Computed values

Crystal  Space group  experiment  Functional  Remark  ΔE_f [eV per atom]
ordered In0.2Ga0.8N  I-4  -  PBEsol+D3  doubtful: it includes the strain energy of another functional's geometry  -0.7
ordered Hf0.5Zr0.5Zn  P4/mmm  -  LDA  -  -0.2
ZnPdAu6  I4/mmm  -  LDA  doubtful: it includes the strain energy of another functional's geometry  -0.1
BaNa2La  P4/mmm  -  HSE  doubtful: it includes the strain energy of another functional's geometry  0.2
Ca2PbSb2  Immm  -  BEEF-vdW  -  -0.6
Ca3AuN  Pm-3m  -  HSE  -  -0.7
Ge2PtS2Te  P3m1  -  PET-OMAD-S (machine-learned potential)  -  -0.1
RbBeCl3  Cmc21  -  r²SCAN  -  -1.9
SrPtGa  P63/mmc  -  GGA-PBEsol  -  -0.8
NiB  I41/amd  NiB (Cmcm): formation enthalpy -46 kJ/mol, or -0.2384 eV/atom (quoted from thermochemical reference data)  HSE  doubtful: it includes the strain energy of another functional's geometry  -0.2
Li2CdGeS3Se  Cm  -  r2SCAN+SOC  doubtful: it includes the strain energy of another functional's geometry  -1.0
CdAsS2Br  C2/m  -  r²SCAN  -  -0.6
AgHg2InTe4  I-42m  -  PET-OMAD-S (machine-learned potential)  -  -0.2
scheelite-type SrMoO4  -  formation enthalpy -370 kcal/mol, or -2.67 eV/atom (298 K)  r²SCAN  -  -2.8
gamma-GaSe  -  GaSe (phase not stated): formation enthalpy -161.2 kJ/mol  SCAN+rVV10  -  -0.6
IrCu8  I4/mmm  -  HSE  -  0.1
Zn4SSe2Te  P-4m2  -  PET-OMat-S (machine-learned potential)  -  -0.7
PbSn3Se4  Cmmm  -  optB88-vdW  -  -0.5
Ag2CuSbTe4  I-42m  -  WC  doubtful: it includes the strain energy of another functional's geometry  0.0
ZrSiO4  P63mc  ZrSiO4 (zircon, I41/amd): formation enthalpy -2034.2 kJ/mol (298.15 K)  SCAN  doubtful: it includes the strain energy of another functional's geometry  -3.3
Na2RbRhCl6  R3  -  mBEEF  doubtful: it includes the strain energy of another functional's geometry  -1.6
TaVN2  P321  -  WC  doubtful: it includes the strain energy of another functional's geometry  -1.2
Zn2InGa  P4/mmm  -  SG4  -  0.1
SrAu5Zn  I-4m2  -  r²SCAN  -  -0.5